B2NP (C2/m, no. 12) / rev-vdW-DF2 / volume: 12 Å³/atom
zinc selenide / DFT-LDA / volume: 22 Å³/atom; vs experimental value: volume 22.76 Å³/atom (diffraction)
PZT 50/50 (P4/mmm, no. 123) / DFT (PBE) / volume: 14 Å³/atom
TiTaGe2 (P4/mmm, no. 123) / DFT (PBE) / volume: 16 Å³/atom
MgSnO2 (P4mm, no. 99), at 4 gigapascals / SevenNet-0+D3(BJ) (machine-learned potential) / volume: 14 Å³/atom
MoRu (R-3m) / r2SCAN meta-GGA / volume: 15 Å³/atom
MgSnO3 (R-3), R-3 order with 38% unlike pairs / rigid-ion Morse (force field) / volume: 11 Å³/atom
PtPdTeSe3 (Pc, no. 7), +1% biaxial strain parallel to (001) / rev-vdW-DF2 / volume: 23 Å³/atom
ordered Si0.5Ge0.5 (I-4m2, no. 119) / DFT-LDA / volume: 16 Å³/atom
copper disulfide (Pa-3, no. 205) / r2SCAN meta-GGA / volume: 16 Å³/atom; vs experimental value: volume 16.17 Å³/atom (diffraction)
TiSi5C6 (P3m1, no. 156) / DFT (PBE) / volume: 11 Å³/atom
CrTiN2 (P4/mmm, no. 123), uniaxial strain ε = +2.4% along [001] / DFT (PBEsol) / volume: 9 Å³/atom
Cd2Hg4S3Te3 (P3m1, no. 156) / DFT (PBEsol) / volume: 30 Å³/atom
niobium(V) oxide (Pmmn, no. 59) / DFT (PBEsol) / volume: 14 Å³/atom; vs experimental value: Nb2O5 (C2/c): volume 11.91 Å³/atom (diffraction)
Hf5ZrN6 (P-6m2, no. 187), at 8 gigapascals / SevenNet-0 (machine-learned potential) / volume: 11 Å³/atom
TiSO5 (Pnma) / DFT (PBE) / volume: 14 Å³/atom; vs experimental value: volume 12.95 Å³/atom (298 K, diffraction)
Ga3Al3N4As2 (Pmm2, no. 25) / PET-OMat-S (machine-learned potential) / volume: 15 Å³/atom
Ge4SSeTe2 (Pm, no. 6), -0.8% biaxial strain parallel to (001) / r2SCAN+rVV10 / volume: 25 Å³/atom
ε-FeSi (P213), -0.8% biaxial strain in the (001) plane / r2SCAN meta-GGA / volume: 11 Å³/atom
Mg2HfZrO6 (Fm-3m, no. 225) / MACE-MPA-0 (machine-learned potential) / volume: 14 Å³/atom
titanium nitride, uniaxial strain ε = +1% along [110] / DFT (PBE) / volume: 10 Å³/atom; vs experimental value: unstrained TiN (Fm-3m): volume 9.49 Å³/atom (diffraction)
BaBi2Co2O7 (C2) / PBE+U / volume: 18 Å³/atom
chalcopyrite cadmium germanium arsenide (I-42d, no. 122), +1.5% biaxial strain parallel to (001) / r2SCAN meta-GGA / volume: 26 Å³/atom
wurtzite aluminum arsenide, uniaxial strain ε = -3.6% along [11-20] / GFN1-xTB (tight binding) / volume: 21 Å³/atom; vs experimental value: unstrained AlAs (F-43m): volume 22.67 Å³/atom (diffraction)